DFT results

Measurements on NbON (P21/c) find a volume of 10.65 Å³/atom (diffraction). β-niobium(V) oxynitride was studied in r²SCAN+rVV10, where its volume per atom equals 10.7 A^3/atom. Within DFT (PBEsol), Nb2RhC (space group R-3m) is found to have a volume per atom of 13.7 A^3/atom. Li3MgNiO2F3 (space group P2/m) was studied in r2SCAN meta-GGA, where its volume per atom equals 8.7 A^3/atom. Within r²SCAN+rVV10, In2SnTe3 (space group Immm) is found to have a volume per atom of 30.4 A^3/atom. GaSiP$_{2}$ON$_{5}$ (space group P1) was studied in r2SCAN meta-GGA, where its volume per atom equals 11.8 A^3/atom. Within r²SCAN+rVV10, Nb6SnAs (space group F4132) is found to have a volume per atom of 17.6 A^3/atom. Within r2SCAN meta-GGA, InCdGeAsSeCl$_{2}$ (space group P3m1) is found to have a volume per atom of 27.5 A^3/atom. the barium scandium iridium oxide Ba$_{3}$Sc$_{2}$IrO$_{9}$ (space group P$\bar{3}$m1) was studied in HSE06 hybrid DFT, where its volume per atom equals 13.8 A^3/atom.